Computed values

compound	space group	case	expt.	method	volume [Å³ per atom]
BaO$_{6}$PbTi$_{2}$	No. 99	-	-	r2SCAN	12.7
PdS$_{2}$SeSn	No. 12	-	-	optB88-vdW	25.3
Mg$_{2}$O$_{4}$Sn	No. 55	-	-	r2SCAN	11.1
NbPt2Zn3	P4/mmm	-	-	r2SCAN	14.7
O$_{4}$SiZn$_{2}$	No. 121	+1% uniaxial strain along [001]	unstrained O4SiZn2 (R-3): volume = 12.42 Å³/atom (diffraction)	r2SCAN	12.4
PtAgBi2	P-3m1	-	-	PBEsol	23.9
Sc2GaN3	Cmcm	-	-	r2SCAN	10.8
As$_{2}$KTa	No. 122	-	-	LDA	31.9
AgLiO$_{4}$Sr$_{2}$	No. 123	+3% uniaxial strain along [001]	-	AM05	14.3
Ba2ReH7	Cm	-	-	r2SCAN	14.4
CuScSi	No. 194	-0.8% biaxial strain in the (0001) plane	-	rSCAN	15.8
KNa2TlBrCl3	Pm	+1.5% biaxial strain in the (001) plane	-	HSE06	29.3
LaPd$_{4}$Zn	No. 65	-4.5% biaxial strain in the (100) plane	-	PET-OMat-S (machine-learned potential)	17.8
HgCdSTe	R3m	-	-	PBEsol	29.5
Bi$_{2}$Se$_{2}$SnTe$_{2}$	No. 160	-	-	r2SCAN+rVV10	31.3
CdSe$_{2}$Zn	No. 123	-	-	r2SCAN	21.1
Al$_{3}$Ge$_{2}$NiY$_{3}$	No. 189	-	volume = 19.31 Å³/atom (diffraction)	AM05	18.8
IrLaP$_{2}$Ru	No. 119	-	-	SCAN+rVV10	17.6
AlAs$_{3}$Ga$_{3}$P	No. 25	-1.5% biaxial strain in the (001) plane	-	r2SCAN	21.8
ClI$_{2}$Sc	No. 12	-	-	PET-MAD-S 1.6+D3(BJ) (machine-learned potential)	35.7
AgGa$_{2}$NaS$_{2}$Te$_{2}$	No. 5	-	-	HSE06	26.6
2H delafossite CuO$_{2}$Y	-	-	-	HSE06	15.3
AgCu3Al2	P3m1	-	-	SCAN	13.6
CHf$_{2}$Mg	No. 166	-	-	PBEsol	17.7